Computed values

Compound & Symmetry & System & expt. & Functional & Remark & Average volume per atom [Å³/atom] \\
\hline
intermetallic CoPd & P4/mmm, No. 123 & - & - & PBEsol & - & 13 \\
As$_{2}$CrKO$_{7}$ & C2, No. 5 & -1.5% equibiaxial strain in (001) & - & SevenNet-0 (machine-learned potential) & doubtful: the cells may differ in a second way, such as a distortion that only some of them made, so their differences needn't come from the stated change & 19 \\
Cl$_{4}$Cr$_{4}$OS$_{3}$ & Pmm2, No. 25 & - & - & rev-vdW-DF2 & - & 19 \\
B2 ZrRu & Pm-3m & +2.4% biaxial strain in the (001) plane & unstrained ZrRu (Pm-3m): volume 17.16 Å³/atom (diffraction) & PBEsol & - & 17 \\
CPb$_{3}$ & Pm, No. 6 & -2.4% uniaxial deformation along [100] & - & PBEsol & - & 28 \\
cristobalite-type BAsO4 & I-4 & +3% biaxial strain in the (110) plane & unstrained BAsO4 (I-4): volume 11.26 Å³/atom (diffraction) & PBEsol & - & 12 \\
intermetallic Au$_{3}$Ni$_{3}$Sn$_{2}$ & P-6m2, No. 187 & - & - & PBE & - & 17 \\
intermetallic AgAl & P-6m2, No. 187 & - & AgAl (R-3m): volume 17.18 Å³/atom (diffraction) & LDA & - & 16 \\
hafnium zirconium oxide (HfZrO$_{4}$) & P-4m2, No. 115 & +1.2% equibiaxial strain in (001) & - & BLYP & - & 12 \\
NiAs-type BiNi & - & +1% uniaxial deformation along [0001] & - & LDA & - & 18 \\
manganese telluride (MnTe) & Fm-3m, No. 225 & +1% equibiaxial strain in (111) & unstrained MnTe (P63/mmc): volume 24.89 Å³/atom (diffraction) & PBE & not the ground state & 25 \\
orthorhombic CaTiO3 & Pnma & -1% biaxial strain in the (001) plane & unstrained CaTiO3 (Pnma): volume 11.17 Å³/atom (298 K, diffraction) & SevenNet-l3i5 (machine-learned potential) & - & 11 \\
LuCuNI & P3m1 & - & - & PBE & - & 21 \\
GePd$_{4}$Si & P-6m2, No. 187 & - & - & r2SCAN & - & 15 \\
HfOs$_{2}$ Laves phase & - & - & - & r2SCAN & - & 16 \\
Ge$_{2}$SSe & Pmn2$_{1}$, No. 31 & - & - & rev-vdW-DF2 & - & 22 \\